Computed values

Q: What does r2SCAN0 give for ErBa2SbO6 (Fm-3m) (remark: without LO-TO splitting)?
A: The highest zone-center phonon is 802 cm⁻¹.

Task: estimate the r2SCAN+U result for perovskite lanthanum vanadite (Pnma) (remark: without LO-TO splitting).
Answer: highest zone-center phonon 676 cm⁻¹

Task: estimate the r2SCAN0 result for Dy2BaO4 (Pnma) (remark: without LO-TO splitting).
Answer: highest zone-center phonon 596 cm⁻¹

Task: estimate the r2SCAN+U result for VNbO4 (P21/c) (remark: without LO-TO splitting).
Answer: highest zone-center phonon 811 cm⁻¹

Q: What does r2SCANh give for CaLaMgTaO6 (P21) (remark: without LO-TO splitting)?
A: The highest zone-center phonon is 798 cm⁻¹.

Task: estimate the HSE06 result for beta-Mg2P2O7 (C2/m) (remark: without LO-TO splitting).
Answer: highest zone-center phonon 1157 cm⁻¹

Q: What does r2SCAN+U give for VMnAgO4 (Pnma) (remark: without LO-TO splitting)?
A: The highest zone-center phonon is 866 cm⁻¹.

Q: What does r2SCAN0 give for ordered Sr0.8Ca0.2O (C2/m) (remark: without LO-TO splitting)?
A: The highest zone-center phonon is 448 cm⁻¹.

Task: estimate the r2SCAN result for stannite-type ZnCu2SiTe4 (remark: without LO-TO splitting).
Answer: highest zone-center phonon 347 cm⁻¹

Q: What does r2SCAN+U give for Y2Cr2O7 (I41/a) (remark: without LO-TO splitting)?
A: The highest zone-center phonon is 710 cm⁻¹.

Task: estimate the r2SCANh result for GaCuTeS (Cc) (remark: without LO-TO splitting).
Answer: highest zone-center phonon 329 cm⁻¹

Task: estimate the r2SCANh result for K2WO8 (R-3c) (remark: without LO-TO splitting).
Answer: highest zone-center phonon 959 cm⁻¹

Task: estimate the r2SCANh result for TlNaS2 (Pna21) (remark: without LO-TO splitting).
Answer: highest zone-center phonon 310 cm⁻¹

Task: estimate the r2SCANh result for barium digermanate (P21/c) (remark: without LO-TO splitting).
Answer: highest zone-center phonon 876 cm⁻¹

Task: estimate the r2SCANh result for Ta4CaO11 (P6322) (remark: without LO-TO splitting).
Answer: highest zone-center phonon 918 cm⁻¹

Task: estimate the r2SCAN result for scheelite-type YAsO4 (I41/a) (remark: without LO-TO splitting).
Answer: highest zone-center phonon 828 cm⁻¹
Measurements on YAsO4 (I41/amd) find a highest zone-centre phonon of 888 cm⁻¹ (powder, Raman).